Calculated properties

Crystal	Symmetry	Case	Method	Atomic volume [A^3/atom]	experiment
ZnKRbO2	I4mm	-	PBEsol	21.3	-
AgBr3	R-3m	-	r2SCAN	31.4	-
Na2K2OSe	P4mm	ε_biax = +1.6% in the (100) plane	PET-OMat-S (machine-learned potential)	24.1	-
tetradymite-type Sb2SeTe2	R-3m	at 4 GPa	PBEsol+D3(BJ)-ATM	26.5	Sb2SeTe2 (R-3m) at ambient pressure: volume 30.32 Å³/atom (302 K, diffraction)
Sr2ZnAl6	C2/m	-	optPBE-vdW	22.2	-
In3Ca	Pm-3m	-	HSEsol	24.9	-
tetragonal PbTiO3	P4mm	+2% uniaxial strain along [100]	PBEsol	12.6	unstrained PbTiO3 (P4mm): volume 12.68 Å³/atom (298 K, diffraction)
Mo4RuNb	Cmmm	-	BEEF-vdW	15.9	-